In experiments on ZnSiN2 (Pna21), the refractive index is 2.18 (film, at 676.4 nm, in the basal plane, TM guided mode, assumed to be n_y). r²SCAN+D3(BJ) predicts that orthorhombic zinc silicon nitride (-1% biaxial strain in the (001) plane) has a lowest zone-center optical phonon frequency (negative if imaginary) of 147.6 cm^-1, an average high-frequency dielectric constant of 4.764 and a directionally averaged long-wavelength refractive index of 2.183.
HSE06 predicts that SrCu$_{2}$O$_{3}$ in Pmmn has a formation energy of -1.25 eV/atom.
OFR2 predicts that V$_{3}$N in P6$_{3}$22 (on the lattice of Co3N) has a D(E) averaged from about 0.2 eV below to about 0.2 eV above E$_{F}$ of 0.952 states/eV per atom.
HSE06 predicts that ZrTiSi in Fmmm has a D(E) averaged from about 0.2 eV below to about 0.2 eV above E$_{F}$ of 0.358 states/eV per atom.
PBEsol gives SrLa2InN in P4/mmm a bulk resistivity × MFP, c direction of 25.08 10⁻¹⁶ Ω m², a ν$_{VRH}$ of 0.233, a longitudinal wave velocity of the polycrystalline aggregate of 4.311 km s⁻¹, a transverse elastic wave velocity in the polycrystal of 2.542 km s⁻¹ and a θ$_{D}$ from elastic constants of 281.0 K.
PBEsol gives Cu2Ge3O8 in C2/m (remark: not the ground state) a θ$_{D}$ from elastic constants of 537.5 K.
In experiments on Sb2Se3 (Pnma), the volume is 27.09 Å³/atom (diffraction). rev-vdW-DF2 gives Sb$_{2}$Se$_{3}$ (antimony selenide) in P$\bar{3}$m1 a mean atomic volume of 27.8 Å³/atom.
r2SCAN gives ScPt$_{2}$Ga in P4/mmm a D(E) averaged from about 0.2 eV below to about 0.2 eV above E$_{F}$ of 0.324 states/eV per atom, an average Fermi velocity of 7.276 10⁵ m/s, an unscreened plasma energy averaged over polarisation directions of 5.576 eV, an intraband plasma energy for polarisation parallel to the basal plane of 6.758 eV, an ω$_{p}$ ∥ c of 1.393 eV and a ρ × λ (directional average) of 12.72 10⁻¹⁶ Ω m².
TM gives TiBiTe$_{2}$ in P$\bar{6}$m2 a D(E) averaged from about 0.2 eV below to about 0.2 eV above E$_{F}$ of 0.656 states/eV per atom, an average Fermi velocity of 4.053 10⁵ m/s, a spin polarization near the Fermi level of 3.16 % and a largest atomic spin magnetic moment of 0.262 μ_B.
HSE06 predicts that CaIr$_{3}$B in Pm$\bar{3}$m has a mean atomic volume of 14.4 Å³/atom.
PET-OMat-S (machine-learned potential) gives Ti$_{2}$GaSn in I$\bar{4}$m2 a formation energy of -0.36 eV/atom.
TASK predicts that φ-AgIn2 in I4/mcm has a D(E) averaged from about 0.2 eV below to about 0.2 eV above E$_{F}$ of 0.355 states/eV per atom.